Simulation summary

* HfZrSn2S8 (Pm, No. 6), +2% biaxial strain parallel to (001): PBE+D3(BJ) volume 22.9 Å³/atom
* HgSn4S5 (I4/mmm, No. 139): GGA-PBEsol volume 22.9 Å³/atom
* Ge2Ti2Te5 (P-3m1, No. 164), +0.75% biaxial strain parallel to (11-20): rev-vdW-DF2 volume 26.2 Å³/atom
* TiMoC (P3m1), +0.5% uniaxial strain along [0001]: MACE-MPA-0 (machine-learned potential) volume 12.3 Å³/atom
* WSiC2 (R3m), +2.25% uniaxial strain along [0001]: PET-OMAD-S (machine-learned potential) volume 11.6 Å³/atom
* Pt3Ni3As2 (P-4m2): vdW-DF-C09 volume 13.6 Å³/atom
* Ga5AlN6 (Cm), +1.5% biaxial strain in the (001) plane: GFN1-xTB (tight binding) volume 13.1 Å³/atom
* InGa2Al3As6 (Cm), -0.5% biaxial strain in the (001) plane: GGA-PBEsol volume 23.6 Å³/atom
* NiSbTe4 (P2/m, No. 10): GGA-PBEsol volume 25.9 Å³/atom
* Zr4CAs4 (I4/mmm, No. 139), -3.6% biaxial strain parallel to (001): GGA-PBEsol volume 25.1 Å³/atom
* PbOsPAs (P3m1): GGA-PBEsol volume 23.6 Å³/atom
* shandite Ni3Pb2S2, +1% biaxial strain parallel to (0001): r²SCAN volume 18.0 Å³/atom; vs measured: unstrained Ni3Pb2S2 (R-3m): volume = 17.51 Å³/atom (diffraction)
* Nb4C3Si (P63/mmc): PET-OMat-S (machine-learned potential) volume 12.8 Å³/atom
* AlB2-type zirconium diboride, +2.4% [11-20] uniaxial strain: GGA-PBE volume 10.5 Å³/atom; vs measured: unstrained ZrB2 (P6/mmm): volume = 10.18 Å³/atom (diffraction)
* rhombohedral lithium niobate (R3c, No. 161), initial structure: R3c: GGA-PBE volume 10.9 Å³/atom; vs measured: volume = 10.63 Å³/atom (293 K, diffraction)
* ZrTiO4 (zirconium titanate) (P-4m2, No. 115): revTPSS volume 10.6 Å³/atom
* RuV2NbO8 (Cm, No. 8): GGA-PBEsol volume 12.0 Å³/atom
* Mg2ZnO3 (P-3m1, No. 164): rigid-ion Morse (force field) volume 9.4 Å³/atom
* tetragonal rutile tin dioxide, +0.8% biaxial strain parallel to (001): rigid-ion Morse (force field) volume 12.1 Å³/atom; vs measured: unstrained SnO2 (P42/mnm): volume = 11.91 Å³/atom (diffraction)
* Zn6SeSTe4 (P3, No. 143): DFT-LDA volume 24.6 Å³/atom
* CsGaRe2O6 (P4/mmm, No. 123), -1% biaxial strain parallel to (001): GGA-PBEsol volume 13.1 Å³/atom
* Ni2SeO (P4/mmm, No. 123), at 5 gigapascals: PET-OMat-S (machine-learned potential) volume 13.2 Å³/atom
* Sc2Y2AlN5 (R3m, No. 160): PET-OMAD-S+D3(BJ) (machine-learned potential) volume 11.5 Å³/atom
* Cd2SSe (R-3m, No. 166): DFT-LDA volume 20.7 Å³/atom
* AlB5As6 (P-6m2, No. 187): PET-OMAD-S+D3(BJ) (machine-learned potential) volume 18.7 Å³/atom
* PbAs2S4 (Pnma, No. 62), at 8 gigapascals: GGA-PBE volume 19.6 Å³/atom; vs measured: PbAs2S4 (Pnma) at ambient pressure: volume = 23.16 Å³/atom (diffraction)
* TiMo2SnS8 (C2/m, No. 12), -0.8% biaxial strain parallel to (001): r²SCAN volume 20.3 Å³/atom
* K2PbSnI6 (P4/mmm, No. 123): GGA-PBE volume 50.6 Å³/atom
* SnSi2CGe2 (Imm2, No. 44): DFT-LDA volume 18.6 Å³/atom
* LiRhAl2 (Fm-3m, No. 225), -1% biaxial strain parallel to (001): PET-OMat-S (machine-learned potential) volume 13.6 Å³/atom; vs measured: unstrained LiRhAl2 (Fm-3m): volume = 13.35 Å³/atom (diffraction)
* Ba3ZrTi2O9 (P4mm, No. 99), +1% biaxial strain parallel to (001): SCAN (remark: doubtful: the cell isn't fully relaxed) volume 13.6 Å³/atom
* Sc5In2N7 (I4/mmm, No. 139), at 6 gigapascals: PET-OMat-S (machine-learned potential) volume 11.6 Å³/atom